Computed values

Calculations on SnC$_{3}$Si$_{8}$ (Cm) with PBEsol yield a calculated band gap of 0.32 eV.
Calculations on B$_{2}$NP (R3m) with PBEsol (remark: doubtful: the gap is so narrow that the bands may be crossed or inverted) yield a calculated band gap of 0.07 eV.
When CuCo2S4 (Fd-3m) is measured, the band gap is 0 eV (a metal, no gap). Calculations on CuCo2S4 (Fd-3m) with PBEsol yield a calculated band gap of 0.00 eV.
Measurements on SnF2 (C2/c) find a formation enthalpy of -648.5 kJ/mol (298.15 K). With PBEsol, we obtain for orthorhombic SnF$_{2}$ a formation energy of -2.24 eV per atom.
Calculations on a neutral S$_{\mathrm{i}}$ center in Sn$_{2}$S$_{2}$SeTe (P3m1) (24-atom host supercell) with RPBE+D3 yield a density of states within about 0.4 eV of the Fermi level of 0.292 states/eV per atom.
With LDA, we obtain for a sheet of W2Se3Te (C2/m) (2 layers) a calculated band gap of 0.98 eV.
Calculations on potassium sodium indium telluride (K$_{3}$NaIn$_{4}$Te$_{8}$) (P422) with PET-OMAD-S (machine-learned potential) yield a transverse speed of sound in a polycrystal of 1.397 km/s and an elastic Debye temperature of 145.1 K.
Calculations on BaSrZrTiO$_{6}$ (F$\bar{4}$3m) with PBE+U yield a bulk modulus of 155 GPa.